## defect chalcopyrite HgGa2Se4 in I-4
BEEF-vdW results
unit cell dimension a: 5.932 angstrom
c lattice constant: 11.056 angstrom
measured: a = 5.693 Å (tetragonal)

## tetragonal barium dioxide in #139
B3LYP results
unit cell dimension a: 3.857 angstrom
c lattice constant: 6.952 angstrom
measured: a = 3.79 Å (C11)

## cotunnite-type tin dichloride in #62
DFT-PBEsol results
unit cell dimension a: 7.685 angstrom
unit-cell parameter b: 4.311 angstrom
c lattice constant: 9.265 angstrom
measured: a = 7.793, b = 4.43, c = 9.207 Å (diffraction, on the paper's own axes)

## A15 Nb3Pb
optB86b-vdW results
unit cell dimension a: 5.335 angstrom
measured: a = 5.27 Å (Cr3Si type)

## AgSbO3 in Fd-3m
BLYP results
unit cell dimension a: 10.552 angstrom
measured: a = 10.23 Å (cubic)

## monoclinic Ga2S3 in Cc
DFT-PBEsol results
unit cell dimension a: 11.122 angstrom
unit-cell parameter b: 6.392 angstrom
c lattice constant: 7.004 angstrom
β angle: 121.01 deg
measured: a = 11.117 Å (monoclinic ordered metal-deficient zinc blende, Cc setting, powder XRD, on the paper's own axes)

## K2EuGeSe5 in #14
r²SCAN0 results
unit cell dimension a: 11.841 angstrom
unit-cell parameter b: 10.010 angstrom
c lattice constant: 8.946 angstrom
β angle: 91.33 deg

## rhombohedral dibismuth tritelluride in #166
r²SCAN+rVV10 results
unit cell dimension a: 4.393 angstrom
c lattice constant: 31.470 angstrom
measured: a = 4.38, c = 30.45 Å (tetradymite, 298 K)